SevenNet-l3i5 (machine-learned potential) run on monoclinic BaTa2O6 (barium metatantalate) (space group #12) finished: compression modulus = 89 GPa
r2SCAN run on rhombohedral Pb3SnS4 (space group #166), at 6 GPa (remark: without LO-TO splitting) finished: highest phonon wavenumber at q = 0 (without LO–TO splitting) = 260 cm-1
PBEsol run on rhombohedral NaYS2 (sodium yttrium sulfide) (space group #166) (remark: without LO-TO splitting) finished: highest phonon wavenumber at q = 0 (without LO–TO splitting) = 272 cm-1 [lab value: highest zone-centre phonon = 279 cm⁻¹ (powder, Raman)]
r2SCAN-L run on orthorhombic Zr3B4 (space group #71), on the lattice of Nb3B4 finished: electronic DOS in a window of about ±0.2 eV centered on the Fermi energy = 0.407 states/eV per atom
MACE-MPA-0 (machine-learned potential) run on trigonal KRhSe2 (space group #164) (remark: without LO-TO splitting) finished: highest phonon wavenumber at q = 0 (without LO–TO splitting) = 208 cm-1
PBEsol+DMFT run on orthorhombic PdMn3B2 (space group #42) finished: largest persistent d-electron local moment in the paramagnet = 2.827 μ_B, max. instantaneous d moment = 3.190 μ_B
SOGGA11 run on cubic Tl3TaS4 (space group #217) (remark: without LO-TO splitting) finished: highest phonon wavenumber at q = 0 (without LO–TO splitting) = 418 cm-1
r2SCAN run on orthorhombic BaAl2Se4 (space group #66) finished: ΔEf = -1.53 eV per atom
r2SCAN run on trigonal NaSnAs (space group #156) finished: ΔEf = -0.41 eV per atom
LDA run on MgI2 (space group R-3m) finished: mean atomic volume = 32.5 Å^3/atom [lab value: MgI2 (P-3m1): volume = 34.18 Å³/atom (150 K, diffraction)]
DSH run on Li2AlIrO4 (space group P2/m), -2% biaxial strain in the (100) plane finished: theoretical electronic band gap = 4.76 eV
HSE06 run on tetragonal MnRh2Al3 (space group #123), +1% biaxial strain in the (110) plane finished: mean atomic volume = 13.8 Å^3/atom